First-principles data

r2SCAN gives GeLaNRu₂ (Cmcm) an absorption of a small sphere in water (400 to 700 nm) of 13 μm²/μm³ and an absorption of a small sphere in water (700 to 1350 nm) of 5.3 μm²/μm³.

r2SCAN gives Ag₆YZr (Pmm2) an energy of formation of -0.14 eV per atom.

r²SCAN+rVV10 gives Rb2ZrBr4Cl2 (I4/mmm) an energy of formation of -2.02 eV per atom.

r2SCAN gives FeMn₃N₄ (I4̄2m) an electrons per atom (filled shells, Mn 3d) of 5.2, a band centre from the Fermi level (filled shells, Mn 3d) of -3.69 eV, an electrons per atom (filled shells, Fe 3d) of 6.3, a band centre from the Fermi level (filled shells, Fe 3d) of -3.38 eV, an electrons per atom (filled shells, N 2p) of 4.3 and a band centre from the Fermi level (filled shells, N 2p) of -4.90 eV.

r²SCAN+rVV10 gives C₆H₈CdCl₂N₂ (P2₁/m) a gap slope with pressure of -5.6 meV/GPa, a theoretical gap slope with log volume of 0.09 eV, a theoretical least direct gap slope with log volume of -0.84 eV and a hydrostatic bulk modulus of 15.7 GPa.

r2SCAN predicts that AlCaO₅Ta (P2₁/c) has a volume of 12.6 Å³ per atom. When it is measured, the volume is 12.47 Å³/atom (170 K, diffraction).

r2SCAN gives P₆Pd₅Sr₄Zn (Immm) an electrons per atom (filled shells, Pd 4d) of 9.3, a band centre from the Fermi level (filled shells, Pd 4d) of -3.48 eV, an electrons per atom (filled shells, Zn 3d) of 10, a band centre from the Fermi level (filled shells, Zn 3d) of -7.87 eV, an electrons per atom (filled shells, P 3p) of 4.1 and a band centre from the Fermi level (filled shells, P 3p) of -3.79 eV.

r2SCAN predicts that ZnGa (P4/mmm) has an absorption of a small sphere in water (400 to 700 nm) of 2.9 μm²/μm³ and an absorption of a small sphere in water (700 to 1350 nm) of 1.1 μm²/μm³.

r²SCAN+U gives NaFe(SO₄)F·2H₂O (P2₁/m) an electrons per atom (filled shells, Fe 3d) of 6.2, a band centre from the valence band top (filled shells, Fe 3d) of -3.18 eV, an electrons per atom (filled shells, H 1s) of 0.4, a band centre from the valence band top (filled shells, H 1s) of -9.11 eV, an electrons per atom (filled shells, S 3p) of 1.2 and a band centre from the valence band top (filled shells, S 3p) of -7.76 eV.

r²SCAN+U predicts that Ga₄MgNiO₈ (R3m) has a field gradient Vzz (Mg) of -0.032 ×10²¹ V/m², a field gradient's asymmetry (Mg) of 0.00, a quadrupole coupling size (Mg) of 0.152 MHz, a highest NQR line (Mg) of 0.046 MHz, a field gradient Vzz (Ni) of -0.091 ×10²¹ V/m² and a field gradient's asymmetry (Ni) of 0.00.

r2SCAN gives F₆K₂NaY (Fm3̄m) a r2SCAN gap without the coupling of 7.34 eV.

r²SCAN+U predicts that Cl₆KPuU (P3̄1c) has a quadrupole coupling size (Cl) of 6.37 MHz and a highest NQR line (Cl) of 3.24 MHz.